Computed values

Within r²SCAN+rVV10, ZrScS₂ (R-3m) is found to have a formation energy of -1.88 eV/atom.
Within r2SCAN, Al₂BeSiN₄ (I-4) is found to have a formation energy of -1.48 eV/atom.
Ru₇C (P-6m2) was studied in r2SCAN, where its formation energy equals 0.20 eV/atom.
lead pyrotantalate (Pb₂Ta₂O₇) (Cmc2₁) (non-spin-polarized) was studied in r2SCAN, where its formation energy equals -2.50 eV/atom.
Within r²SCAN+rVV10, ScCuSrTe₃ (Cmcm) is found to have a formation energy of -1.31 eV/atom.
GaCoCr₂ (Pmma) was studied in r2SCAN, where its formation energy equals -0.05 eV/atom.
Within r²SCAN+rVV10, AlHTe (P2₁/c) is found to have a formation energy of -0.32 eV/atom.
W₂HfO₆ (Pbcn) was studied in r2SCAN, where its formation energy equals -2.63 eV/atom.
Au₅Ti₂As₂ (Pmc2₁) was studied in r²SCAN+rVV10, where its formation energy equals -0.41 eV/atom.
Ba₂SiTe₄ (P2₁/m) was studied in r2SCAN, where its formation energy equals -1.29 eV/atom.
Cs2BaTiSe5 (P21) was studied in rev-vdW-DF2, where its formation energy equals -1.36 eV/atom.
Within r²SCAN+U+rVV10, CoSbF₆ (P-1) is found to have a formation energy of -2.39 eV/atom.
SnTa₄As₅ (P1) was studied in r²SCAN+rVV10, where its formation energy equals -0.53 eV/atom.
Within r2SCAN, Lu₂HSe (P4/nmm) is found to have a formation energy of -1.10 eV/atom.
Ni₂Fe₄Y₃Ge₆ (I4/mmm) was studied in r2SCAN, where its formation energy equals -0.55 eV/atom.
W₂Ta₂TiB₄C₃ (P-6m2) was studied in PBEsol, where its formation energy equals -0.64 eV/atom.
CdCuO₂ (Cmme) was studied in r²SCAN+U, where its formation energy equals -1.01 eV/atom.
GaZnSe₂ (Pm) was studied in r²SCAN+rVV10, where its formation energy equals -0.70 eV/atom.
Experiment gives Ba(IO3)2 (C2/c) a formation enthalpy of -1027 kJ/mol, or -1.183 eV/atom (compiled standard thermochemical table). barium iodate (Ba(IO₃)₂) (P-3) was studied in r2SCAN, where its formation energy equals -1.10 eV/atom.
HfAuNaO₃ (C2/m) was studied in r2SCAN, where its formation energy equals -2.36 eV/atom.
Hf₂GeN₄ (Fddd) was studied in r2SCAN, where its formation energy equals -1.19 eV/atom.
Within r²SCAN+rVV10, Ni₃NbSe₅ (P2₁/m) is found to have a formation energy of -0.53 eV/atom.
Experiment gives Mn2TiO4 (tetragonal, P4122) a formation enthalpy of -1750 kJ/mol (298 K). spinel manganese orthotitanate (Fd-3m) was studied in r²SCAN+U, where its formation energy equals -2.56 eV/atom.
Co₃La₄GeC₃ (Pm-3n) was studied in r2SCAN, where its formation energy equals -0.32 eV/atom.
Fe3B5 (P21/m) was studied in r2SCAN, where its formation energy equals -0.13 eV/atom.
VSn₂O₄ (P4₂/mbc) was studied in r2SCAN, where its formation energy equals -1.90 eV/atom.
Within r2SCAN, ErHfZnSi2 (Cmcm) is found to have a formation energy of -0.69 eV/atom.
Within r2SCAN, Ga₂BeGeN₄ (Pmn2₁) is found to have a formation energy of -0.69 eV/atom.
Nb₄Ge₃ (C2/c) was studied in r2SCAN, where its formation energy equals -0.49 eV/atom.
Within r2SCAN, AlLi₅S₄ (Pnma) is found to have a formation energy of -1.45 eV/atom.
SnGaSe₂ (P3m1) was studied in rev-vdW-DF2, where its formation energy equals -0.45 eV/atom.
Within r2SCAN, NbHfLaO₅ (R-3m) is found to have a formation energy of -3.21 eV/atom.